Simulation summary

We ran DFT (PBE) on cubic Ti in Im-3m, #229 (remark: doubtful) and found that its volume per atom is 17.4 Å^3/atom. Experiment gives it a volume of 17.68 Å³/atom (298 K, diffraction).
We ran GFN1-xTB (tight binding) on monoclinic InGaAlP3 in Cm, #8 (+1.6% biaxial strain in the (100) plane) and found that its volume per atom is 23.6 Å^3/atom.
We ran DFT (PBEsol) on orthorhombic Ti2N2O in Cmc21, #36 (+1.5% uniaxial strain along [100]) and found that its volume per atom is 16.3 Å^3/atom.
When Ba2SrSi6N2O12 in P3 is calculated with MACE-MPA-0 (machine-learned potential), the volume per atom is 14.0 Å^3/atom.